DFT results

Ti5CN4 (I4/mmm), (110) surface, 8.4 Å film by HSE06 => electron work function 2.82 eV
(010)-oriented SnZrS3 surface (Pnma, orthorhombic), 5.5 Å thin film by LDA => calculated energy gap 1.49 eV; vs experiment: bulk SnZrS3 (Pnma): band gap 1.21 eV (powder, optical measurement)